We ran PBEsol on RhCo₂Ni₃Al₆ (space group P4/mmm, no. 123) and found that its N(E) within ~0.4 eV of EF is 0.479 states/eV per atom, its spin polarization near EF is 5.18 % and its maximum spin magnetic moment on a single atom is 0.394 μB.
When D019 Fe₃Ge (space group P6₃/mmc, no. 194) is calculated with r2SCAN, the N(E) within ~0.4 eV of EF is 0.572 states/eV per atom, the spin polarization near EF is -26.90 % and the maximum spin magnetic moment on a single atom is 2.625 μB. Experimentally, it has an ordered moment of 2 μB (hexagonal kagome, Mn3Sn type, for Fe).
When Pt₂Au₁₉Cu₁₄ (space group P1, no. 1) (close dopant pair) is calculated with r2SCAN+SOC, the N(E) within ~0.4 eV of EF is 0.309 states/eV per atom.
We ran r2SCAN on neutral Si(Fe) (site 1 of 2) in LaFe₂Si (space group R3m, no. 160) (supercell of 32 atoms) and found that its N(E) within ~0.4 eV of EF is 0.707 states/eV per atom, its spin polarization near EF is -27.10 % and its maximum spin magnetic moment on a single atom is 2.592 μB.
We ran PBEsol on MgVCo2 (space group P4/mmm) and found that its N(E) within ~0.4 eV of EF is 0.910 states/eV per atom, its spin polarization near EF is 12.00 % and its maximum spin magnetic moment on a single atom is 0.486 μB.
We ran HSE06 on B(C) in Ti₃TaC (space group C2/m, no. 12) (1 out of 6) and found that its N(E) within ~0.4 eV of EF is 0.639 states/eV per atom.
We ran r2SCAN+SOC on neutral V(Mg) (site 3 of 4) in Ca₃Mg₇Ag₄ (space group C2/m, no. 12) (supercell of 42 atoms) and found that its N(E) within ~0.4 eV of EF is 0.491 states/eV per atom.
When Ca₄Bi₂Sb (space group I4̄2d, no. 122) is calculated with rMS-RPBEl, the N(E) within ~0.4 eV of EF is 0.586 states/eV per atom.